Within SevenNet-l3i5 (machine-learned potential), InAuO in P-42m (at 6 GPa) is found to have an average volume per atom of 17.9 Å³ per atom.

Measurements on Ca2TiSiO6 (Fm-3m) find a volume of 10.17 Å³/atom (diffraction). Within PBEsol, Ca2TiSiO6 in P4/mmm is found to have an average volume per atom of 10.3 Å³ per atom.

Within PBE+U, Rb2NaGdCl6 in Fm-3m is found to have a highest spin moment of any atom of 6.850 Bohr magnetons.

When unstrained ZrO2 (P21/c) is measured, the volume is 11.72 Å³/atom (diffraction). Within PET-OMat-S+D3(BJ) (machine-learned potential), rutile-type ZrO2 ((100) biaxial strain, ε = +1.2%) is found to have an average volume per atom of 13.0 Å³ per atom.